First-principles data

orthorhombic TaNb2C3 (space group Immm), -0.75% [001] uniaxial strain by PBEsol -> mean atomic volume 11 Å^3/atom
cubic Fe3Au (space group Pm-3m) by AM05 -> c11 232.0 GPa, c12 162.2 GPa, c44 115.8 GPa, ν (Hill average) 0.329, longitudinal sound speed in the polycrystalline material 4.870 km s⁻¹, aggregate shear-wave velocity VS 2.460 km s⁻¹
SnO2 (space group P3221) by PBE -> energy difference ΔE vs. the rutile-type polymorph 314.9 meV atom⁻¹
Ge7C (space group P3m1) by SCAN -> average DOS within approximately ±0.2 eV of the Fermi level 0.064 states/eV per atom
orthorhombic NiFe (space group Fmmm), -2% [100] uniaxial strain by PBEsol -> d_max from Fe to its first coordination shell 2.646 Å, avg. transverse strain εT 0.608 %
rhombohedral GeSb2O6 (space group R3) by HSE06 -> theoretical direct band gap 3.136 eV
rhombohedral Ta3Co8Al (space group R3m), at 10 GPa by EAM (force field) -> mean atomic volume 12 Å^3/atom
tetragonal tungsten silicide (space group I4/mmm), biaxial ε∥ = -0.75%, (100) plane by PBE -> mean atomic volume 14 Å^3/atom [lab value: unstrained WSi2 (I4/mmm): volume 13.48 Å³/atom (diffraction)]